{"formula": "AsTe₂", "sg": "C2", "xc": "r2SCAN+rVV10", "density [g/cm3]": 5.79, "energy relative to competing phases [meV atom⁻¹]": 49, "E_coh [eV per atom]": 2.65}
{"formula": "Ca₂Si₅N₈", "sg": "Cc", "xc": "DFT (r2SCAN)", "r2SCAN full-QHA average linear CTE at 300 K [ppm/K]": 2.6, "degree of cancellation of the positive thermal expansivity contribution by negative-γ phonon modes at T = 300 K (r2SCAN meta-GGA) [%]": 0.00}
{"formula": "strontianite (SrCO₃)", "sg": "Pnma", "measured": "volume = 12.84 Å³/atom (diffraction)", "xc": "DFT (r2SCAN)", "V/N [Å^3/atom]": 12.9}
{"formula": "Rb4ZnP2", "sg": "R-3m", "case": "temperature: 300", "xc": "DFT (r2SCAN)", "largest principal value of the r2SCAN BTE lattice thermal conductivity tensor at 300 K [W m-1 K-1]": 1.02, "isotropic average of the lattice thermal conductivity tensor at 300 K without isotopic disorder (phonon Boltzmann equation, r2SCAN meta-GGA) [W m-1 K-1]": 0.95, "r2SCAN BTE 4ph share of heat-carrying phonon scattering at T = 300 K [%]": 12.1, "r2SCAN BTE mean free path Λ50 at 50% thermal conductivity accumulation at 300 K [nm]": 16.9, "lattice contribution to the thermal conductivity along a at 300 K (Boltzmann transport, r2SCAN functional) [W m-1 K-1]": 1.02, "b-axis κl at T = 300 K obtained by solving the BTE with the r²SCAN functional [W m-1 K-1]": 1.02}
{"formula": "In₂Te₄S", "sg": "P-1", "case": "temperature: 300, bands: hse06, carriers: electrons, doping: 19", "xc": "r2SCAN's bands fitted to HSE06's (with spin-orbit coupling)", "Eg of the adopted band structure in HSE06 with spin-orbit interaction [eV]": 1.18}
{"formula": "ZnGa₂GeAs₄", "sg": "I-42m", "xc": "r2SCAN+rVV10", "shear modulus of elasticity [GPa]": 46, "elastic modulus [GPa]": 114}
{"formula": "TiMo2C2", "sg": "R-3m", "xc": "linear response in r2SCAN", "λep": 0.86}
{"formula": "AgSbTe3", "sg": "R-3m", "xc": "r2SCAN+rVV10", "V/N [Å^3/atom]": 28.6}
{"formula": "Al₂SiSeS₄", "sg": "Imm2", "xc": "DFT (r2SCAN)", "58.4 nm reflectivity calculated with time-dependent DFT [%]": 8.6, "30.4 nm reflectivity calculated with time-dependent DFT [%]": 0.21, "TDDFT absorption depth at 58.4 nm [nm]": 22.3, "TDDFT absorption depth at 30.4 nm [nm]": 370.3}
{"formula": "NdRhSe₃", "sg": "Cmcm", "xc": "DFT (r2SCAN)", "shear modulus of elasticity [GPa]": 51, "elastic modulus [GPa]": 129}
{"formula": "(201) Sr₄AgHgSnSb surface", "sg": "P4/mmm", "xc": "DFT (r2SCAN)", "surface energy per unit area [J m⁻²]": 0.58}
{"formula": "Sr₂Y₃N₄", "sg": "R-3m", "xc": "DFT-PBEsol", "V/N [Å^3/atom]": 18.2}
{"formula": "CsHgSbTe₃", "sg": "P2₁/m", "case": "temperature: 300", "xc": "Boltzmann equation in r2SCAN", "mean relative phonon linewidth at 300 K (BTE, r2SCAN) [%]": 10.90}
{"formula": "LiCoB₄", "sg": "Pbam", "xc": "DFT (r2SCAN)", "V/N [Å^3/atom]": 8.1}
{"formula": "Sn₄MoO₁₁", "sg": "P-1", "xc": "hybrid DFT (HSE06)", "calculated E_gap [eV]": 3.34}
{"formula": "LaMg2NbN4", "sg": "Pnma", "xc": "DFT (r2SCAN)", "enthalpy of formation [eV per atom]": -1.30}